formula & space group & case & theory & remark & result & expt. \\
\hline
CuAlTi2O6 & R3 & +2.4% biaxial strain in the (0001) plane & r2SCAN meta-GGA & - & cell parameter a 5.134 Å; c-axis lattice parameter 13.23 Å; density 4.654 g/cc; nearest-neighbor distance averaged over all atoms 1.920 Å; shortest Al–neighbor distance in the first coordination shell 1.908 Å; maximum first-shell bond length around aluminum 1.993 Å & - \\
PdCo$_{3}$Te$_{4}$ & P2/m & under biaxial strain of -2.4% in the (100) plane & DFT (PBE) & doubtful & cell parameter a 5.553 Å; unit-cell parameter b 3.874 Å; c-axis lattice parameter 6.810 Å; density 8.997 g/cc; nearest-neighbor distance averaged over all atoms 2.590 Å; shortest Pd–neighbor distance in the first coordination shell 2.714 Å & - \\
monoclinic lanthanum tantalate & - & -1.5% uniaxial strain parallel to [100] & DFT (PBEsol) & - & cell parameter a 7.513 Å; unit-cell parameter b 5.550 Å; c-axis lattice parameter 7.800 Å; density 7.979 g/cc; nearest-neighbor distance averaged over all atoms 2.025 Å; shortest O–neighbor distance in the first coordination shell 1.919 Å & LaTaO4 (monoclinic P21/c): a = 7.63, b = 5.579, c = 7.822 Å (ceramic, 303 K, powder diffraction, on the paper's own axes) \\
Mg$_{3}$NCl$_{3}$ & Pm$\bar{3}$m & - & DFT (PBEsol) & - & cell parameter a 4.871 Å; density 2.776 g/cc; nearest-neighbor distance averaged over all atoms 2.436 Å & - \\